Q: What does HSE06 hybrid DFT give for orthorhombic ZnSiAs2 in Pna21?
A: The cell volume per atom is 22 Å³ per atom.

Q: What does HSE06 hybrid DFT give for orthorhombic GeAs in Pnnm?
A: The cell volume per atom is 30 Å³ per atom.

Task: estimate the r2SCAN meta-GGA result for triclinic CeHf7O16 in P1.
Answer: cell volume per atom 12 Å³ per atom

Task: estimate the r2SCAN meta-GGA result for rhombohedral Co3Al2Ge2 in R-3m.
Answer: cell volume per atom 13 Å³ per atom

Task: estimate the r2SCAN+rVV10 result for orthorhombic Sr2HfTe4 in Pbam.
Answer: cell volume per atom 35 Å³ per atom

Q: What does r2SCAN+rVV10 give for tetragonal CsZnBiSb in I4/mmm?
A: The cell volume per atom is 35 Å³ per atom.

Task: estimate the r2SCAN meta-GGA result for Ba2YBiO6 in C2/m.
Answer: cell volume per atom 16 Å³ per atom
Experimentally, Ba2YBiO6 (Fm-3m) has a volume of 15.73 Å³/atom (diffraction).

Q: What does r2SCAN meta-GGA give for tetragonal Nb5VGa2 in P-4m2?
A: The cell volume per atom is 17 Å³ per atom.